Calculated properties

TeO2 in Pnma was studied in r2SCAN+rVV10, where its volume equals 14 A^3/atom. In experiments on TeO2 (P41212), the volume is 14.70 Å³/atom (diffraction). Ca2MnO3Cl in P4/nmm was studied in r2SCAN+U+rVV10 shifted to the HSE06 gap, where its index of refraction at 589 nm for light polarized perpendicular to the c-axis equals 2.02 and its refractive index at 589 nm for light polarized along c equals 1.92. intermetallic Ti5Mn3 in P4/mmm was studied in DFT-r2SCAN, where its net spin moment equals 0.2 μB/atom. Within DFT-r2SCAN, Ti6WAl5 in Cmmm is found to have a real permittivity ε′ at 633 nm of 0.75 and an optical dielectric constant (imaginary part, 633 nm) of 24. KHIF in Cm was studied in r2SCAN+rVV10, where its 3p orbital population per K atom (occupied states) equals 6.0, its centre of gravity of the occupied K 3p states with respect to the top of the valence band equals -12.31 eV, its 1s orbital population per H atom (occupied states) equals 0.4, its centre of gravity of the occupied H 1s states with respect to the top of the valence band equals -7.40 eV, its 5p orbital population per I atom (occupied states) equals 5.6 and its centre of gravity of the occupied I 5p states with respect to the top of the valence band equals -0.61 eV. Within DFT-r2SCAN, the barium neptunium titanium oxide Ba2NpTiO6 in Fm-3m is found to have a calculated energy gap of 1.3 eV. Within DFT-r2SCAN, Ti5Ge3O in P63/mcm is found to have a volume of 14 A^3/atom. Within r2SCAN+rVV10, SrGaAlTe4 in P4/nbm is found to have a rigidity modulus of 17.7 GPa, a Young's modulus of 44.0 GPa, a Poisson's coefficient ν of 0.24, a calculated density of 5.04 g cm⁻³, a bulk modulus of 28.2 GPa and an A^U of 0.45. Within DFT-r2SCAN, intermetallic K3Hg4 in Immm is found to have a real permittivity ε′ at 633 nm of -0.44 and an optical dielectric constant (imaginary part, 633 nm) of 1.9. Within r2SCAN+rVV10, the lanthanum zinc indium selenide LaZnInSe3 in Cmcm is found to have a 5d orbital population per La atom (occupied states) of 1.8, a 4f orbital population per La atom (occupied states) of 0.2, a centre of gravity of the occupied La 4f states with respect to the top of the valence band of -1.57 eV, a 3d orbital population per Zn atom (occupied states) of 10, a centre of gravity of the occupied Zn 3d states with respect to the top of the valence band of -7.06 eV and a 5s orbital population per In atom (occupied states) of 1.9. Within r2SCAN+U+rVV10, NiBr3 in R-3 is found to have a 3d orbital population per Ni atom (occupied states) of 8.4, a DOS-weighted average of E − E_F over occupied Ni 3d states of -3.51 eV, a 4p orbital population per Br atom (occupied states) of 5.3 and a DOS-weighted average of E − E_F over occupied Br 4p states of -2.04 eV. Within DFT-r2SCAN, the zirconium molybdenum telluride Zr6MoTe2 in P-62m is found to have a Mo local moment of 0.21 Bohr magnetons. CuSnAsS4 in Imma was studied in DFT-r2SCAN, where its electron DOS mass m_de equals 0.36 m_0, its effective DOS N_c (T = 300 K) equals 5.4e+18 cm^-3, its CB1–CB2 separation equals 0.00 eV, its effective hole mass equals 0.89 m_0, its valence-band density-of-states effective mass equals 2.8 m_0 and its effective density of states for holes at room temperature equals 1.2e+20 cm^-3. Within r2SCAN+U, double perovskite BaPrMn2O6 is found to have a volume of 12 A^3/atom. AuTe2F in Cm was studied in r2SCAN+rVV10, where its interband contribution to ε_2 at 3 eV equals 7.5 and its interband contribution to ε_2 at 5 eV equals 9.0. Within r2SCAN+rVV10, NaRuOBr4 in C2/m is found to have a net spin moment of 0.0 μB/atom. Within r2SCAN+rVV10, the lanthanum yttrium scandium telluride La2YScTe4 in P2/m is found to have a bare Drude plasma energy of 4.61 eV, a minimum unscreened plasma energy over polarizations of 4.50 eV, an energy of the lowest plasmon mode of 15.06 eV, a −Re(ε)/Im(ε) at a wavelength of 633 nm of 0.16, a solar-weighted absorptance of an optically thick sample of 50 % and a visible transmittance T_vis at a film thickness of 10 nm of 75 %. Within DFT-r2SCAN, intermetallic La2Au4ZnAl3 in P-4m2 is found to have a bare Drude plasma energy of 4.23 eV, a minimum unscreened plasma energy over polarizations of 2.75 eV, an energy of the lowest plasmon mode of 11.73 eV, a −Re(ε)/Im(ε) at a wavelength of 633 nm of 0.35, a solar-weighted absorptance of an optically thick sample of 37 % and a visible transmittance T_vis at a film thickness of 10 nm of 31 %. Within DFT-r2SCAN, the lanthanum yttrium manganese silicide La3YMn4Si4 in P4mm is found to have a volume of 22 A^3/atom. Within DFT-r2SCAN, TiTaWRh in P4mm is found to have a volume of 16 A^3/atom. Ti4InC2As in P-6m2 was studied in DFT-r2SCAN, where its interband contribution to ε_2 at 3 eV equals 13 and its interband contribution to ε_2 at 5 eV equals 12. intermetallic Zr6RhPt in R-3 was studied in DFT-r2SCAN, where its Zr-4d N(E_F) per eV per Zr atom equals 1.13, its Rh-4d N(E_F) per eV per Rh atom equals 0.52 and its Pt-5d N(E_F) per eV per Pt atom equals 0.25. Cs4VPo4 in P42/nmc was studied in r2SCAN+rVV10, where its first-neighbor distance r(V–Po) equals 2.66 angstrom and its first-neighbor distance r(Cs–Po) equals 3.94 angstrom. TmMo6Se8 Chevrel phase was studied in DFT-r2SCAN, where its reflectivity (450 nm) equals 43 %, its reflectivity (550 nm) equals 45 %, its reflectivity (633 nm) equals 45 % and its reflectivity (650 nm) equals 44 %.